When cubic antiperovskite Ba$_3$SnO (+3.6% biaxial strain in the (110) plane) is calculated with rSCAN, the total energy per atom referenced to zero strain is 20.30 meV atom⁻¹ and the mean in-plane stress (negative in compression) is 2.757 GPa. When PdCoPt$_2$ intermetallic (P4/mmm, #123) is calculated with v2-sregTM, the mean density of states in a window of roughly ±0.2 eV centred on E$_F$ is 0.941 states/eV per atom, the ⟨v$_F$⟩ is 3.694 10⁵ m/s, the spin polarisation in the vicinity of the Fermi level is -9.97 % and the maximum local spin moment is 2.088 μ_B. We ran TASK on silver dicyanamide (Cmcm, #63) (remark: doubtful) and found that its hole effective mass m$_h$* harmonically averaged over directions is 1.084 mₑ. We ran r²SCAN on LaYCo$_2$CSi$_2$ (Cm, #8) and found that its first-shell ⟨d⟩ at the Co site is 1.774 Å. We ran r2SCAN+D3(BJ) on AlGaS$_2$Se (Cmc2$_1$, #36) (-0.8% biaxial strain in the (010) plane) and found that its hole effective mass m$_h$* harmonically averaged over directions is 0.907 mₑ, its total energy per atom referenced to zero strain is 1.543 meV atom⁻¹ and its mean in-plane stress (negative in compression) is -1.443 GPa. We ran HSE06 on Mo2Mn (I4/mmm) (remark: not the ground state; doubtful: it includes the strain energy of another functional's geometry) and found that its formation enthalpy is 0.3 eV/atom. We ran r2SCAN+rVV10 on niobium tungsten sulfide (NbWS$_4$) (P2/m, #10) and found that its mean density of states in a window of roughly ±0.2 eV centred on E$_F$ is 0.515 states/eV per atom. When lutetium manganese boride (LuMn$_2$B$_6$) (Immm, #71) is calculated with r²SCAN, the density ρ is 7.262 g/cm3, the mean nearest-neighbour (NN) spacing is 1.904 Å, the cell length a is 3.073 Å, the b is 6.338 Å, the cell parameter along the c axis is 8.211 Å and the mean Lu-site bond distance (CN = 26) is 2.980 Å. We ran SG4 on Ta$_3$Nb$_2$CN$_4$ (P3m1, #156) and found that its mean density of states in a window of roughly ±0.2 eV centred on E$_F$ is 0.301 states/eV per atom. We ran r²SCAN on Co$_4$Pd$_5$Ni intermetallic (P2/m, #10) (remark: doubtful: it includes the strain energy of another functional's geometry) and found that its formation enthalpy is 0.0 eV/atom. We ran PET-OMAD-S (machine-learned potential) on ordered Ag$_3$Al$_{0.5}$In$_{1.5}$ (Cm, #8) and found that its formation enthalpy is 0.0 eV/atom. We ran r²SCAN on lithium mercury indium sulfide (LiHg$_2$InS$_4$) (Pmn2$_1$, #31) and found that its electron band mass is 0.17 mₑ. We ran TM on D019 WCo$_3$ (spins ferromagnetic) and found that its magnetic moment per atom is 0.2 Bohr magnetons per atom. We ran PBEsol on ZnSiO3 (R32) (-0.5% biaxial strain in the (0001) plane) and found that its cell length a is 4.892 Å, its cell parameter along the c axis is 12.81 Å, its density ρ is 5.310 g/cm3, its mean nearest-neighbour (NN) spacing is 1.834 Å, its distance from oxygen to the closest atom in its first coordination shell is 1.785 Å and its longest O bond length in the first coordination shell is 1.940 Å. In experiments on unstrained ZnSiO3 (ilmenite, R-3), the density is 5.253 g/cm³ (X-ray density, powder X-ray diffraction). When Hf$_3$ZrC$_2$Te$_2$ (P3m1, #156) is calculated with PBEsol, the mean density of states in a window of roughly ±0.2 eV centred on E$_F$ is 0.226 states/eV per atom, the G$_H$ is 105.5 GPa, the isotropic Young's modulus in the Voigt–Reuss–Hill (VRH) scheme is 257.5 GPa, the second-order elastic constant C$_{11}$ is 272.6 GPa, the second-order elastic constant C$_{12}$ is 80.42 GPa and the second-order elastic constant C$_{13}$ is 97.32 GPa. We ran PBEsol on lithium orthotantalate (Pmn2$_1$, #31) (at 7.5 GPa) and found that its hole effective mass m$_h$* harmonically averaged over directions is 2.047 mₑ. We ran r2SCAN+D3(BJ) on Li$_4$H$_{16}$PN$_3$C$_4$O$_{12}$ (P1, #1) and found that its calculated smallest valence-to-conduction band gap at the same k-point is 5.953 eV. When CdMg3O4 (R-3m) is calculated with HSE06 (remark: doubtful: it includes the strain energy of another functional's geometry), the formation enthalpy is -2.4 eV/atom. When barium tantalum oxide (BaTa$_4$O$_6$) (P4/mmm, #123) is calculated with PBEsol (remark: without LO-TO splitting), the highest Γ-point phonon frequency is 595 1/cm. When thallium ruthenium chromium oxide (TlRuCrO$_6$) (P312, #149) is calculated with r²SCAN, the mean density of states in a window of roughly ±0.4 eV centred on E$_F$ is 0.420 states/eV per atom, the spin polarisation in the vicinity of the Fermi level is 74.38 % and the maximum local spin moment is 2.273 μ_B. We ran HSE06 on lithium hafnium iridium silicide (LiHfIrSi) (F$\bar{4}$3m, #216) and found that its formation enthalpy is -1.0 eV/atom. When rubidium silver hafnium sulfide (Rb$_2$Ag$_2$HfS$_4$) (C222, #21) is calculated with HSE06 (remark: doubtful: it includes the strain energy of another functional's geometry), the formation enthalpy is -1.1 eV/atom. When Y$_4$Sb$_3$S (Pmm2, #25) (+1.5% biaxial strain in the (100) plane) is calculated with r²SCAN, the mean density of states in a window of roughly ±0.2 eV centred on E$_F$ is 0.354 states/eV per atom, the total energy per atom referenced to zero strain is 5.143 meV atom⁻¹ and the mean in-plane stress (negative in compression) is 1.924 GPa. We ran GFN1-xTB (tight binding) on tungsten diselenide (P$\bar{6}$m2, #187) (at 0.5 GPa) and found that its hole effective mass m$_h$* harmonically averaged over directions is 0.866 mₑ. Experiment gives WSe2 (monolayer, P63/mmc) a hole mass of 0.45 m_e (monolayer, temperature dependence of Shubnikov-de Haas oscillation amplitude). When Sn3Hg3Se5Te (P4mm) is calculated with PET-OMAD-S (machine-learned potential), the average volume per atom is 25 A^3/atom. We ran PBEsol on fluorite-type americium dioxide (remark: doubtful) and found that its mean density of states in a window of roughly ±0.2 eV centred on E$_F$ is 0.965 states/eV per atom, its ⟨v$_F$⟩ is 1.910 10⁵ m/s and its spin polarisation in the vicinity of the Fermi level is 100 %. We ran MS0 on sodium scandium tungsten oxide (NaScW$_2$O$_8$) (P$\bar{3}$m1, #164) and found that its optical absorption threshold at 10 per micron is 4.816 eV, its reflectance at 589 nm is 10.86 %, its n(589 nm) is 1.983, its k (589 nm) is 0.000, its n(193 nm) is 1.817 and its k (193 nm) is 1.164. We ran LDA on PdIn$_5$ intermetallic (P4/mmm, #123) and found that its average volume per atom is 24 A^3/atom. When B1-molybdenum mononitride is calculated with GAM, the mean density of states in a window of roughly ±0.4 eV centred on E$_F$ is 0.899 states/eV per atom. We ran EAM (force field) on TiTaFeCo (F-43m) and found that its bulk elastic modulus is 162 GPa. When barium iron palladium phosphide (BaFePdP$_2$) (F222, #22) is calculated with PBEsol, the bulk elastic modulus is 77 GPa. We ran MACE-MPA-0 (machine-learned potential) on pyrochlore Y$_2$V$_2$O$_7$ (at 4.5 GPa) and found that its average volume per atom is 12 A^3/atom.